Simulation summary

With PBEsol, we obtain for NbTaSi2C4 [P3m1, trigonal] a volume of 12.1 Å³ per atom.
With AM05, we obtain for AgLaCa2F8 [I4/mmm, tetragonal] a calculated smallest direct gap of 3.609 eV.
With HLE16, we obtain for BeZn3SeTeS2 [Pmm2] a mean electronic relative permittivity of 5.157 and a long-wavelength refractive index (mean over directions) of 2.271.
With vdW-DF3-opt1, we obtain for Al5N2P2As [R3m, rhombohedral] a volume of 16.6 Å³ per atom.
Calculations on KPN2 [Fd-3m, cubic] with GAM yield a Poisson's ratio (Hill average) of 0.245, a longitudinal speed of sound in a polycrystal of 10.17 km/s, a transverse speed of sound in a polycrystal of 5.910 km/s and an elastic Debye temperature of 832.4 K.
Calculations on Sn3HgTe3Se [Amm2, orthorhombic] with r2SCAN yield a volume of 31.5 Å³ per atom.
With r2SCAN, we obtain for PbPt2Ti2Si [R3m, rhombohedral] (keeping the Ti2Pt2GeSi lattice) a calculated band gap of 1.01 eV.
Calculations on AuKCs3I2Cl [Pm, monoclinic] with PBEsol (remark: doubtful) yield a hole mass (harmonic mean over directions) of 1.216 m_e.
Calculations on V2GaAlO8 [Cm, monoclinic] with HSE12 (remark: doubtful) yield a hole mass (harmonic mean over directions) of 2.085 m_e.
Calculations on lithium aluminium oxide (LiAlO2) [R-3m, rhombohedral] with SOGGA yield a volume of 9.7 Å³ per atom. Experimentally, LiAlO2 (P41212) has a volume of 10.52 Å³/atom (diffraction).
Calculations on Ga4Al2AsP5 [Cm] with HSE06 yield a calculated band gap of 2.24 eV.
Calculations on beryllium selenide (BeSe) [P-3m1, trigonal] with B1WC yield a calculated band gap of 3.82 eV. In experiments on BeSe (F-43m), the band gap is 4.0 eV.
Calculations on WC-type zirconium monosulfide with HSE06 yield an energy of formation of -1.86 eV per atom.
With r2SCAN, we obtain for YTeF [R-3m, rhombohedral] an energy of formation of -2.85 eV per atom.
Calculations on Ga2InN3 [I-4m2, tetragonal] (+3% [001] uniaxial strain, lateral dimensions fixed) with GLLB-SC yield a calculated smallest direct gap of 1.272 eV.
Calculations on MoCu2 [I4/mmm] with HSE06 yield an elastic Debye temperature of 371.4 K.